Computed values

| Compound | Symmetry | Case | Functional | Remark | Result | measured |
|---|---|---|---|---|---|---|
| Ag2CuIn4 | C2/m | (001) surface, 10.8 Å film | HSE12s | - | calculated E<sub>g</sub> 0.0 eV | - |
| MnNi2Zn | Fm-3m | Au substituting for Ni, 1 in 16 | PBEsol | - | substitution energy 0.6 eV | - |
| PbSn<sub>2</sub>S<sub>2</sub>Se | Cmc2<sub>1</sub> | (110) surface plane, 5.7 Å slab | LDA | doubtful: it includes the strain energy of another functional's geometry | surface energy σ 0.2 J m⁻² | - |
| SrCaZnN<sub>2</sub> | I4mm | - | HSE06 | - | calculated E<sub>g</sub> 1.7 eV | - |
| Mg2Ir2Ga | P4/mbm | neutral Mg vacancy, 40-atom cell, from the pure elements | PET-OMAD-S (machine-learned potential) | - | ΔE<sub>f</sub> 2.5 eV | - |
| V5Pd7 | C2/m | (100) surface, 8.1 Å film | PBEsol | - | density of states N(E) averaged over approximately E<sub>F</sub> ± 0.2 eV 1.318 states/eV per atom | - |
| Sc<sub>6</sub>ZnBi<sub>2</sub> | P-62m | (10-10) surface plane, 6.7 Å slab | HSE06 | - | density of states N(E) averaged over approximately E<sub>F</sub> ± 0.2 eV 0.543 states/eV per atom | - |
| Mn<sub>2</sub>Ga<sub>2</sub>Sn | P-3m1 | (0001) surface plane, 14.9 Å slab | vdW-DF-C09 | doubtful: it includes the strain energy of another functional's geometry | surface energy σ 1.9 J m⁻² | - |
| Rb | I4/mmm | (001) surface plane, 21.3 Å slab | r2SCAN+SOC | - | density of states N(E) averaged over approximately E<sub>F</sub> ± 0.2 eV 0.928 states/eV per atom | - |
| CdHg<sub>4</sub>SSe<sub>4</sub> | Imm2 | (010) surface plane, 6.5 Å slab | PBEsol | - | calculated direct gap E<sub>g</sub>,dir 0.644 eV | - |
| ScAl<sub>2</sub>N<sub>3</sub> | I-4m2 | substitutional tin impurity at the aluminum site (SnAl), 1-in-10 replacement | HSE06 | - | calculated largest energy gap near the Fermi level 3.473 eV; calculated E<sub>gap</sub> (HOMO-LUMO) 0.000 eV | - |
| TiRu<sub>5</sub>Al<sub>4</sub> | P4/mmm | neutral ruthenium vacancy defect (VRu) (site 1 of 3), 40-atom simulation cell | HSE06 | doubtful | density of states N(E) averaged over approximately E<sub>F</sub> ± 0.4 eV 0.456 states/eV per atom | - |
| VB<sub>3</sub> | C2/m | (001) surface plane, 5.5 Å slab | r2SCAN+rVV10 | - | surface energy σ 3.1 J m⁻² | - |
| Mg<sub>4</sub>Au<sub>2</sub>Sn | R-3m | (0001) surface plane, 7.7 Å slab | PBEsol | - | calculated E<sub>g</sub> 0.0 eV | - |
| TaPtCuZn | F-43m | - | HSE06 | - | calculated E<sub>g</sub> 0.0 eV | - |
| Ti2Te3 | C2/m | (100) surface, 18.0 Å film | rMS-RPBEl | - | workfunction 4.2 eV | - |
| Sr<sub>2</sub>AgBi | Fm-3m | - | PBEsol+D3(BJ) | - | formation energy -0.7 eV/atom | - |
| Ba<sub>2</sub>Ga<sub>2</sub>O<sub>5</sub> | C2/m | - | MACE-MPA-0 (machine-learned potential) | - | mean atomic volume 16 Å³ per atom | - |
| D0a Cu3Al | - | Bi substituting for Al, 1 in 8 | r2SCAN+SOC | - | density of states N(E) averaged over approximately E<sub>F</sub> ± 0.4 eV 0.292 states/eV per atom | - |
| Fe<sub>4</sub>Co<sub>3</sub>Pd | I4/mmm | (100) surface plane, 9.6 Å slab | HISS | - | density of states N(E) averaged over approximately E<sub>F</sub> ± 0.2 eV 0.205 states/eV per atom; electron spin polarization in an energy window around E<sub>F</sub> 28.21 %; largest on-site spin moment 3.430 μ_B | - |
| TaMoCuAl<sub>8</sub> | Cm | neutral aluminum vacancy defect (VAl) (next to 8 Al, 1 Mo and 3 Ta), 33-atom supercell, referenced to the pure elements | HSE06 | doubtful: it includes the strain energy of another functional's geometry | ΔE<sub>f</sub> 2.5 eV | - |
| Ni<sub>6</sub>AgS<sub>8</sub> | R-3 | substitutional selenium impurity at the sulfur site (SeS) (next to 1 Ag and 3 Ni), 1-in-16 replacement | SOGGA | - | density of states N(E) averaged over approximately E<sub>F</sub> ± 0.4 eV 0.584 states/eV per atom | - |
| Ba2BiNbO6 | C2/c | Pb substituting for Ba (site 2 of 2), 1 in 8 | HSE06 | - | calculated largest energy gap near the Fermi level 3.914 eV; calculated E<sub>gap</sub> (HOMO-LUMO) 3.914 eV | Ba2BiNbO6 (double perovskite, R-3): band gap 2.8 eV (film, 300 K, UV-vis-NIR absorption) |
| CaGa<sub>2</sub>Al | Pnma | (001) surface plane, 5.6 Å slab | SevenNet-0 (machine-learned potential) | - | surface energy σ 0.6 J m⁻² | - |